Computed values

Heusler TiCu$_2$Al was studied in GAM, where its volume per atom equals 13.9 Å3/atom. Measurements on it find a volume of 13.66 Å³/atom (diffraction). tetragonal NiBiNO [P4/nmm] (at 12 GPa) was studied in SevenNet-l3i5 (machine-learned potential), where its volume per atom equals 12.7 Å3/atom. Magnéli phase Ti$_9$O$_{17}$ (+2% biaxial strain parallel to (010)) was studied in GGA-PBEsol, where its volume per atom equals 10.6 Å3/atom. Measurements on unstrained Ti9O17 (P-1) find a volume of 10.45 Å³/atom (diffraction). triclinic C$_2$H$_7$N$_3$O$_2$ [P-1] (+2.4% biaxial strain parallel to (010)) was studied in HSE06+D3, where its volume per atom equals 8.0 Å3/atom. As measured, unstrained C2H7N3O2 (P-1) has a volume of 7.98 Å³/atom (293 K, diffraction). Within DFT-LDA, Al4N3P [Cm] is found to have a volume per atom of 12.4 Å3/atom. Within GGA-PBEsol, cubic Mo$_2$CoNiSi$_2$ [F-43m] is found to have a volume per atom of 13.9 Å3/atom. SmAg2Zn [R-3m] was studied in r²SCAN, where its volume per atom equals 22.4 Å3/atom. Ta3Nb4C2N5 [R3m] was studied in GGA-PBEsol, where its volume per atom equals 10.7 Å3/atom. rhombohedral MgHg$_3$SeTe$_3$ [R3m] was studied in DFT-LDA, where its volume per atom equals 31.8 Å3/atom. Within r²SCAN, monoclinic Ru$_4$Ag$_2$CuNi$_5$ [Cm] (ordered Cm structure with 44% unlike-atom pairs) is found to have a volume per atom of 13.2 Å3/atom. Within r²SCAN+D3(BJ), C9H9ClO3 [P21] (at 1 GPa) is found to have a volume per atom of 9.2 Å3/atom. Experiment gives C9H9ClO3 (P21) at ambient pressure a volume of 10.29 Å³/atom (122 K, diffraction). NbCr3C4 [Fmm2] was studied in PET-OMat-S (machine-learned potential), where its volume per atom equals 9.1 Å3/atom.